Crystal; Space group; Case; experiment; Method; Result
Ga3AsS3; Pmn2_1; -; -; r2SCAN with spin-orbit coupling; "Rashba coefficient of the conduction edge in r2SCAN 0.01 eV Å; valley splitting of the valence edge in r2SCAN 0.000 meV"
SnCaCs2F6; Fm-3m; -; -; r2SCAN; net magnetic moment 0.00 μB/atom
NaSrAs; P-62m; -; -; G0W0 from r2SCAN; "least direct gap by G0W0 from r2SCAN 2.00 eV; excess of the least direct gap over the band gap by G0W0 from r2SCAN 0.00 eV"
TlReO4; Cmc21; no spin; -; r2SCAN; formation energy -1.64 eV/atom
In4PdMgLu; P4/mmm; -; -; PBEsol; net magnetic moment 0.00 μB/atom
RhThGeH; P-6m2; -; -; r2SCAN; "density 10.51 g/cm³; energy above competing phases 3 meV/atom; cohesive energy 5.25 eV/atom; states at Fermi level 0.47 per eV per atom"
Nb2K2O5; P4/mmm; -; -; r2SCAN; "ratio of the second-greatest to the greatest of the three principal plasma energies 0.57; mean ε2 of the transitions between bands from 800 to 2500 nm 0.4; mean absorption of a small sphere in water from 700 to 1350 nm 17.6 μm² per μm³; mean absorption of a small sphere in water from 400 to 700 nm 19.2 μm² per μm³"
AlMg3Sr2; P6_3/mmc; -; -; r2SCAN; net magnetic moment 0.00 μB/atom
TaBiO2F4; Pnma; -; -; r2SCAN; calculated band gap 2.96 eV
SnPtTe; P2_13; -; -; r2SCAN; volume 23.4 Å³/atom
ThRu2; Fd-3m; -; -; r2SCAN, from the optical spectrum; plasma energy of the free electrons 3.01 eV
TmTe2; P4/nmm; -; -; r2SCAN+rVV10, harmonic; "top of the phonon spectrum by r2SCAN 180 cm⁻¹; most imaginary phonon (negative, or 0 if there is none) by r2SCAN 0 cm⁻¹; lowest optical phonon at Γ (negative if imaginary) by r2SCAN 57 cm⁻¹; mean frequency of Te's vibrations by r2SCAN 102 cm⁻¹; root-mean-square displacement of Te along one axis at 0 K by r2SCAN 0.0389 Å; mean force constant of Te by r2SCAN 87 N/m"
HoCa2SbO6; Pc; -; -; r2SCAN; volume 12.9 Å³/atom
Zn3Li; P6_3/mmc; -; -; PBEsol, Reuss's bound at 300 K; Reuss bulk modulus at 300 K by PBEsol 61 GPa
SnCsI3; Cmmm; -; -; r2SCAN, averaged at 300 K; mean hole mass 0.248 mₑ
LiCuH2; R-3m; -; -; r2SCAN; volume 7.4 Å³/atom
As2SO6; P2_12_12; -; -; the Bethe-Salpeter equation (on r2SCAN's bands); "total oscillator strength of the first bright exciton 3.94 per nm³; height of the lowest singlet exciton above the lowest triplet 770.6 meV; best-polarised oscillator strength of the first bright exciton 11.8 per nm³; binding energy of the lowest singlet exciton by the Bethe-Salpeter equation 1.159 eV; height of the first bright exciton above the lowest singlet 17 meV; separation of the lowest singlet from the first that isn't dark 17 meV"
UIn2Ba3O9; P-3m1; -; -; r2SCAN+rVV10 with independent particles and HSE06's gap, at 589 nm; "birefringence at 589 nm, if that lies below the direct gap 0.022; refractive index at 589 nm, if that lies below the direct gap 2.06"
Ta4SiP; P4/mcc; -; -; PBEsol; formation energy -0.66 eV/atom
PdMg5; P4/mmm; -; -; r2SCAN; formation energy -0.25 eV/atom
Cs2O; Fm-3m; -; Cs2O (R-3m): smallest direct gap = 2.2 eV (powder, 4.2 K, optical absorption); HSE06; calculated least direct gap 2.96 eV
AuNaS2; C2/m; -; -; r2SCAN; static dielectric constant 9.9
SnPbS2; P4/mmm; -; -; r2SCAN+rVV10; formation energy -0.54 eV/atom
Bi4I3Br; Cmc2_1; -; -; r2SCAN+rVV10; volume 38.9 Å³/atom